Simulation summary

VP2O7 in C2/c, #15
functional: DFT-HSE06
calculated energy band gap: 4.29 eV

LaCo3Pt2 in P6/mmm, #191, (10-10) slab
functional: DFT-r2SCAN
work function Φ: 2.52 eV

wurtzite BeTe in P63mc, #186, (10-10) slab, against: CdTe
functional: HSE06, as a correction to r²SCAN+rVV10
HSE06 ionisation potential (IP): 5.56 eV
HSE06 electron affinity: 2.65 eV

BaPtTeO6 in P312, #149
functional: DFT-HSE06
enthalpy of formation: -1.43 eV per atom

CsPt5SbTe2 in Cmmm
functional: DFT-r2SCAN
atomic volume: 24.1 Å3/atom

Gd15MnO24 in C2, #5
functional: DFT-r2SCAN
atomic volume: 15.5 Å3/atom

Li2BaSnS4 in I-42m, #121
functional: DFT-HSE06
calculated direct gap E_g^dir: 3.58 eV
calculated E_g^SOC: 3.58 eV
experimental value: band gap 3.07 eV (powder)

Li2Ba2AgAsTe2 in P63/mmc
functional: r²SCANh
net spin moment: 0.00 μB/atom

AuBi4Te2 in R3m, #160
functional: r²SCAN+D4
mass density: 9.86 g/cm3
Fermi-level density of states: 0.479 per eV per atom

MgScAlSe4 in P4122, #91
functional: DFT-r2SCAN
bulk modulus B_0: 69 GPa

Ag2HgSnS4 in I-4, #82, (0 0 1) slab
functional: r²SCAN+rVV10
remark: may be polar
surface energy: 0.52 J m-2

Zr5Cd4PbB8 in P3m1, #156
functional: DFT-r2SCAN
atomic volume: 14.7 Å3/atom

BaLa3Sb2 in P4/nmm, #129
functional: r²SCAN+rVV10
remark: the magnetic order is undecided
maximum local moment m_max: 0.39 μ_B
saturation magnetization: 0.12 T
Fermi-level spin polarization magnitude: 23 %
energetic preference for ferromagnetism over the lowest-lying alternative ordering: 0.0 meV per magnetic atom

TaWC2 in P63/mmc, #194, (10-11) slab
functional: DFT-r2SCAN
work function Φ: 4.30 eV

Pt4Ge in Cmmm, #65
functional: DFT-r2SCAN
mass density: 17.60 g/cm3
energy above the convex hull of competing phases: 17 meV atom⁻¹
E_coh: 5.56 eV per atom
Fermi-level density of states: 0.47 per eV per atom

Cd3Hf5O13 in R-3, (0001) surface
functional: DFT-r2SCAN
surface energy: 1.11 J m-2

Hf3C in R-3m, #166, (0001) slab
functional: DFT-r2SCAN
surface energy: 1.90 J m-2

NdAlO3 in R-3c, (11-20) surface
functional: DFT-r2SCAN
surface energy: 1.57 J m-2

Pt4AgSn5 in Cmcm, #63
functional: DFT-r2SCAN
bulk modulus B_0: 123 GPa

SrLa5Al8Th2O24 in P-4m2, #115
functional: DFT-r2SCAN
mass density: 7.05 g/cm3
energy above the convex hull of competing phases: 54 meV atom⁻¹
E_coh: 6.81 eV per atom
Fermi-level density of states: 0.11 per eV per atom

Be11SnSe12 in P-31m
functional: DFT-HSE06
mass density: 5.01 g/cm3
energy above the convex hull of competing phases: 589 meV atom⁻¹

IrSiAsP in P21, #4
functional: DFT-r2SCAN
atomic volume: 16.9 Å3/atom

Ge3SeS2 in Pnma, #62
functional: r²SCAN+rVV10
calculated energy band gap: 0.00 eV

K3Sc7Zr3Se10S5 in Cm, #8
functional: a learned potential, on a structure that the potential relaxed and DFT didn't
volume after relaxation with a machine-learning interatomic potential instead of DFT: 23.85 Å3/atom
formation energy from a machine-learning potential on its own relaxed structure without DFT relaxation: -1.849 eV per atom
MLIP energy above competing phases (MLIP-relaxed structure, no DFT relaxation): 81 meV atom⁻¹